Computed values

With LAK, we obtain for YPd$_2$Zn in R$\bar{3}$m a density of states within about 0.2 eV of the Fermi level of 0.462 states/eV per atom and a mean Fermi velocity of 6.284 10⁵ m/s. With r2SCAN+SOC, we obtain for Zr$_2$Ti$_2$Au in Cmmm a density of states within about 0.2 eV of the Fermi level of 1.066 states/eV per atom. With GGA-PBEsol, we obtain for Ca$_4$RhAl$_3$ in Pmm2 (on the lattice of Ca4RhGa3) a density of states within about 0.2 eV of the Fermi level of 0.589 states/eV per atom. With GGA-PBEsol, we obtain for AgZn$_2$GaO$_4$ in I$\bar{4}$2m a density of states within about 0.2 eV of the Fermi level of 0.221 states/eV per atom. With HSE, we obtain for Mg$_2$Ni$_3$As in R$\bar{3}$m a density of states within about 0.2 eV of the Fermi level of 0.357 states/eV per atom. Calculations on Sc$_4$RhNi$_2$Ga in R$\bar{3}$m with GGA-PBEsol yield a density of states within about 0.2 eV of the Fermi level of 0.630 states/eV per atom. Calculations on AuCd$_4$ in I4/m with GGA-PBEsol yield a density of states within about 0.2 eV of the Fermi level of 0.353 states/eV per atom. Calculations on TaMoIrRh in Pmmm (on the lattice of WMoIrRh) with LDA yield a density of states within about 0.2 eV of the Fermi level of 0.755 states/eV per atom. With r2SCAN+rVV10, we obtain for FePSe$_4$ in C2/m a density of states within about 0.2 eV of the Fermi level of 0.081 states/eV per atom, a spin polarisation near the Fermi level of -17.30 % and a largest spin moment on one atom of 1.257 μB. Calculations on Zr$_3$Ti$_3$CoSeS in P$\bar{6}$ with GGA-PBEsol yield a density of states within about 0.2 eV of the Fermi level of 0.737 states/eV per atom, a shear modulus (Hill average) of 82.10 GPa, a Young's modulus (Hill average) of 208.4 GPa, an elastic constant C11 of 243.2 GPa, an elastic constant C12 of 89.16 GPa and an elastic constant C13 of 112.1 GPa. Calculations on hcp copper (+3% biaxial strain in the (0001) plane) with M11-L yield a density of states within about 0.2 eV of the Fermi level of 0.279 states/eV per atom and a mean Fermi velocity of 11.67 10⁵ m/s. Calculations on γ′-Ni3Al in Pm-3m (+2% biaxial strain in the (001) plane) with AM05 yield a density of states within about 0.2 eV of the Fermi level of 0.971 states/eV per atom, a mean Fermi velocity of 2.285 10⁵ m/s, a spin polarisation near the Fermi level of -35.95 % and a largest spin moment on one atom of 0.239 μB. In experiments on unstrained Ni3Al (cubic Cu3Au type (L1_2), Pm-3m), the ordered moment is 0.075 μB (for Ni, magnetisation).